Computed values

With PET-OMat-S (machine-learned potential), we obtain for LaCoSn<sub>5</sub> [P4/mmm] (remark: without LO-TO splitting) a top zone-centre optical mode of 163 cm^-1.

Calculations on Si5Ge [P3m1] with DFT (PBEsol) yield a cell volume per atom of 20.4 Å³ per atom.

Calculations on B2Al3P2As3 [R3m] with PET-MAD-S 1.6 (machine-learned potential) yield a cell volume per atom of 18.2 Å³ per atom.

With LDA (VWN), we obtain for BaIrRhP<sub>2</sub> [I-4m2] a theoretical band gap of 0.00 eV.

With hybrid DFT (HSE06), we obtain for Mg<sub>2</sub>Sc<sub>2</sub>Cu [I4/mmm] (uniaxial [100] strain of -1%) a theoretical band gap of 0.00 eV.

Calculations on Sr<sub>3</sub>In<sub>2</sub>O<sub>5</sub>Se [P4/mmm] with DFT (PBEsol) yield a heat of formation of -2.10 eV per atom.

Calculations on YSc<sub>2</sub>In<sub>2</sub>N<sub>5</sub> [R-3m] (-0.75% (0001) biaxial strain) with DFT (r2SCAN) yield a cell volume per atom of 12.4 Å³ per atom.

Calculations on Sc2RuZn2 [I4/mmm] with DFT (PBEsol) yield an elastic stiffness constant C<sub>44</sub> of 65.56 GPa, a Drude plasma energy ħω_p averaged over directions of 4.388 eV, a free-carrier plasma energy in the ab plane of 3.710 eV, a Drude ħω_p (c-axis component) of 5.498 eV, a directionally averaged resistivity–mean free path product of 17.52 10⁻¹⁶ Ω m² and a basal-plane ρλ of 25.23 10⁻¹⁶ Ω m².

Calculations on monoclinic As<sub>2</sub>Se<sub>3</sub> (+1.5% (010) biaxial strain) with r²SCAN+D3(BJ) yield a lowest zone-centre optic mode frequency (negative when imaginary) of 19.34 cm^-1.

With PET-OMAD-S (machine-learned potential), we obtain for KIrTe<sub>2</sub> [P-3m1] a lowest zone-centre optic mode frequency (negative when imaginary) of 90.92 cm^-1, a mean phonon thermal conductivity κ<sub>ph</sub> at a temperature of 300 K of 5.484 W/m-K, a κ<sub>L</sub> (⊥ c, 300 K) of 7.512 W/m-K, a c-axis phonon thermal conductivity κ<sub>ph</sub> at room temperature of 1.429 W/m-K and a directionally averaged lattice thermal conductivity at room temperature without isotope scattering of 5.570 W/m-K.

With hybrid DFT (HSE06), we obtain for tau-MnAl [P4/mmm] (-0.8% (110) biaxial strain) (remark: doubtful) an elastic strain energy of 1.340 meV/atom and a ⟨σ<sub>∥</sub>⟩ (tension positive) of -1.694 GPa.

With optB88-vdW, we obtain for NbIrGe [P-6m2] a cell volume per atom of 15.9 Å³ per atom. As measured, NbIrGe (Pnma) has a volume of 15.52 Å³/atom (diffraction).

With HISS, we obtain for PbGe12Si3 [P3m1] a cell volume per atom of 22.8 Å³ per atom.

With r²SCAN+D3(BJ), we obtain for I2Br [C2] (+1% uniaxial strain along [010]) (remark: without LO-TO splitting) a top zone-centre optical mode of 167 cm^-1.

Calculations on AuPO<sub>4</sub> [I-4] (constrained to the AuAsO<sub>4</sub> lattice) with r²SCANh yield a theoretical band gap of 2.52 eV.

Calculations on Ag<sub>2</sub>Al<sub>3</sub> [I4/mmm] (constrained to the Ru<sub>2</sub>Al<sub>3</sub> lattice) with DFT (r2SCAN) yield a mean nearest-neighbour (NN) spacing of 2.597 Å and a mean Ag-site bond distance (CN = 14) of 2.777 Å.

Calculations on RePt<sub>2</sub> [Cmcm] with r²SCAN-L yield a theoretical band gap of 0.00 eV.

With DFT (PBEsol), we obtain for Ga2S3 [Imm2] a lowest zone-centre optic mode frequency (negative when imaginary) of 77.45 cm^-1.

Calculations on BaSrGa2Ge2 [P4mm] with DFT (r2SCAN) yield a heat of formation of -0.43 eV per atom.

Calculations on In5As4Sb [R3m] (+1.5% uniaxial strain along [11-20], other dimensions held) with DFT (r2SCAN) yield a lowest zone-centre optic mode frequency (negative when imaginary) of 29.02 cm^-1.

With MS-PBEl, we obtain for Li<sub>3</sub>AlGa<sub>2</sub>O<sub>6</sub> [P-31m] a cell volume per atom of 9.0 Å³ per atom.

With DFT (r2SCAN), we obtain for TiNi<sub>2</sub>P<sub>2</sub> [P-3m1] a Drude plasma energy ħω_p averaged over directions of 5.360 eV, a free-carrier plasma energy in the ab plane of 5.138 eV, a Drude ħω_p (c-axis component) of 5.779 eV, a directionally averaged resistivity–mean free path product of 7.491 10⁻¹⁶ Ω m², a basal-plane ρλ of 7.979 10⁻¹⁶ Ω m² and a bulk resistivity × MFP, c direction of 6.674 10⁻¹⁶ Ω m².

Calculations on ScAg<sub>2</sub>Ga [P4/mmm] with DFT (PBEsol) yield an elastic stiffness constant C<sub>13</sub> of 76.62 GPa, an elastic stiffness constant C<sub>33</sub> of 148.7 GPa, an elastic stiffness constant C<sub>44</sub> of 13.90 GPa, a Drude plasma energy ħω_p averaged over directions of 4.813 eV, a free-carrier plasma energy in the ab plane of 5.303 eV and a Drude ħω_p (c-axis component) of 3.639 eV.

Calculations on Ba<sub>3</sub>SnS<sub>4</sub> [Pmm2] (under 4 GPa) with DFT (r2SCAN) yield a mass per unit volume of 4.896 g/cc, a mean nearest-neighbour (NN) spacing of 2.873 Å, a shortest Sn–neighbor distance in the first coordination shell of 2.584 Å, a maximum first-shell bond length around tin of 2.738 Å and a relative volume change of -11.02 %.

Calculations on SrO [P6<sub>3</sub>/mmc] (initial structure: P63/mmc) with DFT (r2SCAN) yield a mass per unit volume of 4.236 g/cc, a mean nearest-neighbour (NN) spacing of 2.465 Å, a cell length a of 4.270 Å, a c lattice constant of 5.144 Å and a smallest separation between any strontium atom and another atom of 2.465 Å. Experimentally, SrO (cubic, Fm-3m) has a density of 4.99 g/cm³ (single crystal, 300 K).

Calculations on Hf<sub>3</sub>Zr [Pmm2] with HISS+SOC yield a theoretical band gap of 0.00 eV.

Calculations on cooperite (PtS) with SCAN+rVV10 yield a cell volume per atom of 18.1 Å³ per atom. Measurements on it find a volume of 18.36 Å³/atom (diffraction).

Calculations on rock salt ZnO (uniaxial [001] strain of -0.75%) with DFT (LDA) yield an elastic strain energy of 0.273 meV/atom and a longitudinal stress in uniaxial tension (+) or compression (−) of -1.203 GPa.

Calculations on Ba<sub>4</sub>AuZn [P4/mmm] (constrained to the Ba<sub>4</sub>CuZn lattice) with hybrid DFT (HSE06) yield a theoretical band gap of 0.00 eV.

Calculations on double perovskite Ca<sub>3</sub>WO<sub>6</sub> (+2.4% (100) biaxial strain) with DFT (r2SCAN) yield a lowest zone-centre optic mode frequency (negative when imaginary) of 76.63 cm^-1.

Calculations on trirutile-type MgTa<sub>2</sub>O<sub>6</sub> (-1.5% (001) biaxial strain) with hybrid DFT (HSE06) yield a theoretical min. direct gap of 4.619 eV. Experimentally, MgTa2O6 (P42/mnm) has an optical gap of 4.28 eV (at an unstated temperature, from the absorption edge in transmission, on a single crystal).

With EAM (force field), we obtain for B20 PtAl [P213] (+2.25% shear strain between [110] and [001]) (remark: without LO-TO splitting) a top zone-centre optical mode of 310 cm^-1.